| crystal | symmetry | case | functional | remark | formation energy [eV per atom] | experiment |
|---|---|---|---|---|---|---|
| InB3Sb4 | P-43m | - | PET-MAD-S 1.6 (machine-learned potential) | - | 0.44 | - |
| trigonal NbMoSe2Te2 | P3m1 | - | vdW-DF-cx | doubtful: it includes the strain energy of another functional's geometry | -0.52 | - |
| YGa2InN4 | I-4m2 | - | DFT-PBEsol | - | -0.42 | - |
| cubic HgGaAl4Se8 | F-43m | - | PET-OMat-S (machine-learned potential) | - | -0.66 | - |
| tetragonal ZnGa2 | P4/mmm | - | DFT-PBEsol | - | 0.03 | - |
| TiNiSi | P-62m | - | RPBE | - | -0.79 | - |
| trigonal CdSn2SSe2 | P3m1 | - | DFT (LDA) | - | -0.46 | - |
| Si5C4Ge | Cm | - | PET-OMat-S (machine-learned potential) | - | 0.17 | - |
| trigonal Ge2SbScTe5 | P3m1 | - | rVV10 | - | -0.40 | - |
| Cu2HgSnS4 | Pmn21 | - | PBE+D3 | doubtful: it includes the strain energy of another functional's geometry | -0.34 | - |
| trigonal Co11Pd3 | P3m1 | - | DFT-PBEsol | - | 0.08 | - |
| TlAlF4 | C2/c | - | DFT (LDA) | - | -3.28 | - |
| rhombohedral CaZr4O8 | R-3m | - | vdW-DF | doubtful: it includes the strain energy of another functional's geometry | -3.22 | - |
| trigonal PbCd5Se6 | P3m1 | - | DFT-PBE | - | -0.57 | - |
| WMoSSe3 | - | sheet | PET-OMat-S (machine-learned potential) | - | -0.68 | - |
| rhombohedral CdRuPBi | R3m | - | DFT (LDA) | doubtful: it includes the strain energy of another functional's geometry | 0.09 | - |
| tetragonal KBa4Bi3O | I4/mcm | - | SevenNet-0 (machine-learned potential) | - | -1.28 | - |
| trigonal Ba2SiMnS6 | P-3m1 | - | DFT-PBEsol | - | -1.24 | - |
| rhombohedral ordered YSc0.5Ga0.5N2 | R3m | - | DFT-PBEsol | - | -1.39 | - |
| trigonal HgZn2S2Se | P3m1 | - | r2SCAN+D3(BJ) | doubtful: it includes the strain energy of another functional's geometry | -0.70 | - |
| V3ReS6Se2 | P3m1 | - | vdW-DF | doubtful: it includes the strain energy of another functional's geometry | -0.69 | - |
| trigonal GeBi4Te7 | P-3m1 | - | DFT-r2SCAN | doubtful: it includes the strain energy of another functional's geometry | -0.21 | formation enthalpy -191 kJ/mol (quantitative DTA) |
| monoclinic SnWTe4 | P2/m | - | DFT (LDA) | doubtful: it includes the strain energy of another functional's geometry | 0.01 | - |
| Cu2SnMoTe6 | R3 | - | DFT-r2SCAN | doubtful: it includes the strain energy of another functional's geometry | -0.01 | - |